DFT (r2SCAN) gives LuPtIn (P-62m) a calculated Eg of 0.00 eV.
DFT (r2SCAN) predicts that triclinic Pd4Cu5Al intermetallic (P-1) has a calculated Eg of 0.00 eV.
GW (G0W0@r2SCAN) gives rhombohedral Ga4HgAs4Se (R3m) (start: r²SCAN) a calculated Eg of 0.99 eV.
r2SCAN+rVV10 predicts that Cu2CdGeTe2S2 (C2) has a calculated Eg of 0.44 eV.
DFT (r2SCAN) predicts that orthorhombic yttrium gallium selenide (Y3GaSe2) (Immm) has a calculated Eg of 0.00 eV.
hybrid DFT (HSE06) gives orthorhombic Te2SO7 (Pmn2_1) a calculated Eg of 4.96 eV.
hybrid DFT (HSE06) predicts that InSiS3 (P-31m) has a calculated Eg of 2.01 eV.
DFT (r2SCAN) gives tetragonal MgAg2SiSe4 (I-4) a calculated Eg of 1.60 eV.
hybrid DFT (HSE06) predicts that monoclinic ZnCu2SiTeS3 (Cm) has a calculated Eg of 1.85 eV.
an optimally tuned hybrid with spin-orbit coupling predicts that trigonal AlGeO3 (P-31m) has a calculated Eg of 6.27 eV.
an optimally tuned hybrid with spin-orbit coupling gives orthorhombic calcium pyroantimonate (Ca2Sb2O7) (Imma) a calculated Eg of 4.91 eV. Experimentally, it has a band gap of 3.6 eV (powder).
G0W0 with spin-orbit coupling gives monoclinic strontium molybdate (SrMoO4) (C2/m) a calculated Eg of 7.27 eV.
hybrid DFT (HSE06) gives monoclinic lanthanum yttrium scandium oxide (LaY3Sc4O12) (Pm) a calculated Eg of 6.15 eV.
DFT (r2SCAN) gives monoclinic rubidium chromium telluride (Rb2Cr3Te6) (C2/m) a calculated Eg of 0.00 eV.
an optimally tuned hybrid with spin-orbit coupling gives monoclinic rubidium magnesium telluride (Rb2Mg2Te3) (C2/c) a calculated Eg of 3.76 eV.
hybrid DFT (HSE06) predicts that monoclinic SrBa2TeO6 (C2/m) has a calculated Eg of 5.27 eV.
hybrid DFT (HSE06) predicts that alpha-calcium pentafluoroaluminate (C2/c) has a calculated Eg of 9.71 eV.
DD-r2SCANH with spin-orbit coupling gives tetragonal MgAg2GeO4 (I-4) a calculated Eg of 2.89 eV.
DD-RSH-CAM with spin-orbit coupling predicts that rhombohedral lanthanum titanium oxide (La4Ti3O12) (R-3) has a calculated Eg of 5.47 eV. Experiment gives it an optical gap of 3.9 eV (at an unstated temperature, from a diffuse-reflectance Tauc plot, on a powder).
r2SCAN+rVV10 predicts that BiSbTe3 (P21/m) has a calculated Eg of 0.49 eV.
HSE06+D3 gives zinc-blende cadmium sulfide (F-43m) a calculated Eg of 2.19 eV. Experimentally, it has a band gap of 2.42 eV (sphalerite, 298 K).
hybrid DFT (HSE06) predicts that tetragonal barium calcium tungstate (Ba2CaWO6) (I4/m) has a calculated Eg of 4.34 eV. In experiments on it, the band gap is 3.6 eV (powder, diffuse reflectance).
hybrid DFT (HSE06) predicts that chalcopyrite silver aluminum selenide has a calculated Eg of 2.31 eV. When it is measured, the band gap is 2.55 eV (chalcopyrite).
G0W0 with spin-orbit coupling gives AsS2 (P21) a calculated Eg of 2.36 eV.